DFT results

Task: estimate the r²SCAN result for Y2Sc5InN8 (space group Cmmm, #65) (+1.5% shear strain between [010] and [001]).
Answer: E_strained − E_unstrained 1.283 meV/atom and shear component of the stress tensor 2.196 GPa

Task: estimate the PBE result for ordered Hf0.25Zr0.75O2 (space group R-3m, #166) (remark: doubtful: it includes the strain energy of another functional's geometry).
Answer: E_form -3.41 eV per atom

Task: estimate the PBE+D3(BJ) result for CuBiSCl2 (space group Cmcm, #63).
Answer: atomic volume 21.2 Å^3/atom
Experimentally, CuBiSCl2 (Cmcm) has a volume of 21.81 Å³/atom (diffraction).

Task: estimate the PET-MAD-S 1.6 (machine-learned potential) result for gallium antimonide (space group I-4m2, #119) (-2.25% uniaxial strain along [110], other dimensions held) (remark: without LO-TO splitting).
Answer: maximum zone-center phonon frequency (no LO-TO splitting) 155 1/cm
When GaSb (F-43m) is measured, the highest zone-centre phonon is 226 cm⁻¹ (by Raman scattering, on a bulk sample).

Task: estimate the SevenNet-l3i5 (machine-learned potential) result for La3Ti2N3O4 (space group I-4m2, #119).
Answer: atomic volume 13.5 Å^3/atom

Task: estimate the PBE result for Na2TaNbO6 (space group R-3, #148) (-1% uniaxial strain along [0001]).
Answer: atomic volume 12.1 Å^3/atom

Q: What does LDA give for WZrS4 (space group P-6m2) (on the lattice of WMoS4) (remark: doubtful)?
A: The D(E) averaged from about 0.2 eV below to about 0.2 eV above E_F is 0.236 states/eV per atom.

Q: What does LDA give for Zn5S3Se2 (space group R3m) (+4.5% shear strain between [11-20] and [1-100])?
A: The calculated bandgap energy is 1.38 eV.